{"compound": "FeC2N2Te2", "space_group": "C2/m", "system": "sheet, 1 layer", "method": "DFT-LDA", "E_vac − E_CBM [eV]": 3.5}
{"compound": "As₂Se₃", "system": "2D form", "method": "GGA-PBE", "E_vac − E_CBM [eV]": 3.7}
{"compound": "orthorhombic ordered Mg₀.₂₅Cd₀.₇₅O", "space_group": "Amm2", "system": "(010) facet, d_slab = 12.9 Å", "method": "GGA-PBEsol", "E_vac − E_CBM [eV]": 5.0}
{"compound": "monoclinic ordered HfS₀.₅Se₁.₅", "space_group": "Pm", "system": "2D form, number of layers: 1", "method": "PBE0@PBE", "E_vac − E_CBM [eV]": 4.3}
{"compound": "orthorhombic CaO₃Ti", "system": "(001) facet, d_slab = 10.7 Å", "method": "HSE", "E_vac − E_CBM [eV]": 2.9}
{"compound": "gamma-InSe", "space_group": "R3m", "system": "sheet, 2 layers", "method": "HSE", "E_vac − E_CBM [eV]": 4.3, "experimental value": "InSe (layered, R3m): electron affinity = 4.45 eV (few layers)"}
{"compound": "BiBr₄O₄Sb₃", "system": "2D form", "method": "HSE03", "remark": "doubtful", "E_vac − E_CBM [eV]": 4.7}
{"compound": "rhombohedral B₆P", "space_group": "R3̄m", "system": "(0001) facet, d_slab = 7.9 Å", "method": "SCAN", "E_vac − E_CBM [eV]": 4.2}